Simulation summary

MACE-MPA-0 (machine-learned potential) predicts that AuPdMn$_{2}$Sb$_{2}$ [No. 115] has a volume per atom of 21.2 Å^3/atom.
PBEsol predicts that GaIn$_{5}$P$_{5}$Sb [No. 25] has a volume per atom of 25.8 Å^3/atom.
PET-OMat-S (machine-learned potential) gives SnAlCo [No. 62] a volume per atom of 16.9 Å^3/atom.
r²SCAN+D4 predicts that C$_{20}$H$_{10}$N$_{2}$ [No. 2] (at a pressure of 3 GPa) has a volume per atom of 8.6 Å^3/atom. In experiments on C20H10N2 (P-1) at ambient pressure, the volume is 10.24 Å³/atom (100 K, diffraction).
vdW-DF-cx predicts that K2PtCl6-type rubidium hexachlorotellurate(IV) has a volume per atom of 29.8 Å^3/atom. Experimentally, it has a volume of 29.77 Å³/atom (diffraction).
MACE-MPA-0 (machine-learned potential) gives La2CoLiC [P4/mmm] a volume per atom of 20.7 Å^3/atom.
HSE06 gives Nb3Ru6Ti2Al [Immm] a volume per atom of 14.7 Å^3/atom.
vdW-DF3-opt1 predicts that Ta3MoCo3Al [P-6m2] has a volume per atom of 14.3 Å^3/atom.
r2SCAN gives InTi$_{2}$N MAX phase ((10$\bar{1}$0)-plane biaxial strain: +0.8%) a volume per atom of 14.5 Å^3/atom.
HSEsol+SOC gives InPd$_{2}$Hf [No. 123] ((001)-plane biaxial strain: -0.8%) a volume per atom of 17.5 Å^3/atom.
PBEsol predicts that Ni$_{6}$PtPd [No. 187] (FM state) has a volume per atom of 11.6 Å^3/atom.
r2SCAN predicts that Cu$_{2}$Ru$_{3}$Ba [No. 191] has a volume per atom of 17.2 Å^3/atom.
PET-OMat-S (machine-learned potential) predicts that Pb2TiBiSe6 [R-3] has a volume per atom of 29.1 Å^3/atom.
Stillinger-Weber (force field) predicts that zinc monoselenide [No. 186] (starting from P63mc structure 1) has a volume per atom of 22.8 Å^3/atom. When ZnSe (F-43m) is measured, the volume is 22.76 Å³/atom (diffraction).
PBEsol predicts that PdRu$_{2}$Co [No. 123] has a volume per atom of 12.8 Å^3/atom.
EAM (force field) predicts that Co2PtNi [Amm2] has a volume per atom of 11.6 Å^3/atom.